- trigonal Hf3SeS5 (P31m, No. 157): GLLB-SC CBM effective mass 0.61 m0
- monoclinic MnFe5 intermetallic (P2/m, No. 10): MACE-MPA-0 (machine-learned potential) lowest zone-centre optic mode frequency (negative when imaginary) 116.1 cm-1
- orthorhombic GeAsSe (Pnna, No. 52), sheet, 3-layer: DFT (LDA) EA 4.30 eV
- monoclinic ordered Cd0.5Zn0.5Se0.75Te0.25 (Cm, No. 8), (010) slab, film 6.3 angstroms in thickness: DFT-r2SCAN EA 3.58 eV
- sulvanite-type Cu3TaS4 (P-43m), Bi substituting for S, 1 in 16: SCAN (remark: doubtful: the moment doesn't fit the electron count, so bands are partly filled on this k-mesh) M_tot per cell 0.553 μB, maximum site-projected spin moment 0.103 μB
- hcp Re (P6_3/mmc, No. 194), substitutional Mo impurity, 1 of 36 replaced: DFT-r2SCAN mean density of states in a window of roughly ±0.4 eV centred on EF 0.804 states/eV per atom
- tetragonal SrTiO3 (I4/mcm, No. 140): DFT-PBEsol elastic tensor component C44 81.18 GPa, Voigt-Reuss-Hill Poisson ratio ν_VRH 0.271, longitudinal sound speed in the polycrystalline material 7.784 km/s, vt (polycrystal) 4.365 km/s, θD^el 636.1 K [expt.: Debye temperature 495 K (single crystal, calorimetric, relaxation calorimetry); SrTiO3 (Pm-3m): Poisson's ratio 0.24; SrTiO3 (perovskite, Pm-3m): longitudinal speed of sound 8.029 km/s (298 K, Hill average of single-crystal elastic constants, ultrasonic pulse), transverse speed of sound 4.778 km/s (298 K, Hill average of single-crystal elastic constants, ultrasonic pulse)]
- rhombohedral ordered CdTe0.375S0.125Se0.5 (R3m, No. 160): DFT-PBEsol (remark: doubtful: the gap is so narrow that the bands may be inverted) CBM effective mass 0.04 m0